DFT results

Within HSE, AgBe4SbO7 (P63mc) is found to have a theoretical min. direct gap of 4.30 eV and a theoretical band gap including spin-orbit coupling of 4.18 eV. Within r²SCAN, a (112)-oriented Mg9W12(OH)2S24Br16 surface (C2) is found to have a specific surface energy of 0.48 J/m2. Within GGA-PBEsol, ZrTiGeO6 (P321) is found to have a ΔEf of -2.77 eV atom⁻¹. Within r²SCAN+rVV10, a (0001)-oriented K2Sr8Te9 surface (R-3m) is found to have a semi-local DFT electron affinity (EA) of -0.64 eV and a semilocal IP of 1.48 eV. BaSr3Te2Se2 (P4/nmm) was studied in HSEsol, where its atomic volume equals 34.5 Å^3/atom. Within r²SCAN, HgAl8B14 (P-6m2) is found to have an atomic volume of 9.4 Å^3/atom. CrSi (P4/nmm) was studied in GGA-PBEsol, where its compression modulus equals 227 GPa. Within r²SCAN+rVV10, NaAgAl2(CO3)2(OH)4 (C2/m) is found to have a mass per unit volume of 3.19 g cm⁻³, an E_hull (compound itself excluded from the hull) of 9 meV/atom and a cohesive energy Ec of 5.08 eV atom⁻¹. BaAg2Au3 (P6/mmm) was studied in DFT-LDA, where its ΔEf equals -0.36 eV atom⁻¹. Ca3AlN3 (P21/c) was studied in r²SCAN+rVV10, where its shear modulus G equals 54 GPa and its E-modulus equals 139 GPa. Within r²SCAN+rVV10, Ba2ZnSb2 (Ibam) is found to have a mass per unit volume of 5.45 g cm⁻³, an E_hull (compound itself excluded from the hull) of -58 meV/atom and a cohesive energy Ec of 3.41 eV atom⁻¹. Within r²SCAN+rVV10, La3Bi5O8I4Cl4 (Pmm2) is found to have an atomic volume of 22.1 Å^3/atom. Cs3TlMo2(SO4)6 (P-3) was studied in r²SCAN+U, where its ΔEf equals -1.78 eV atom⁻¹. Within the study of a defect (r²SCAN+rVV10, against HSE06's band edges), a H interstitial defect in BaDyCuTe3 (Cmcm) is found to have a defect formation enthalpy at mid-gap EF under the growth conditions most favourable to the defect of 1.95 eV and an E_f(H_i⁺, EF = E_VBM) of 1.39 eV. Ce15Cu2O32 (I4/mmm) was studied in r²SCAN+U, where its compression modulus equals 185 GPa. Within r²SCAN, UPdSn (F-43m) is found to have an atomic volume of 24.9 Å^3/atom. Zn11Fe6Ti6O32 (R32) (ion: Cu, by: interstitial, directions: 1) was studied in r²SCAN+U (on a learned potential's structures, which DFT didn't relax again where its forces were small, with any size correction from that potential's own relaxations), where its Em (Cu_i, lowest-barrier path) equals 1.94 eV. NaLiCuPO4 (P62) was studied in HSE, where its atomic volume equals 13.2 Å^3/atom. In experiments on As4O6 (Fd-3m), the formation enthalpy is -657.06 kJ/mol for As2O3 (arsenolite, 298 K, electrochemical potential and calorimetry). arsenolite (As4O6) was studied in r²SCAN, where its ΔEf equals -1.25 eV atom⁻¹. Measurements on AgNb3O8 (Ibam) find a volume of 11.16 Å³/atom (diffraction). AgNb3O8 (C2/c) was studied in r²SCAN, where its atomic volume equals 12.6 Å^3/atom. Mg3ZnIn8S16 (P2/m) was studied in r²SCAN+rVV10, where its compression modulus equals 78 GPa. RbY3Hf2O9 (P21/m) was studied in r²SCAN+rVV10, where its atomic volume equals 14.0 Å^3/atom. Within r²SCAN, LiScTe2 (P-3m1) is found to have an atomic volume of 26.0 Å^3/atom. Ge2Ru3O10 (P21/c) was studied in r²SCAN, where its compression modulus equals 119 GPa.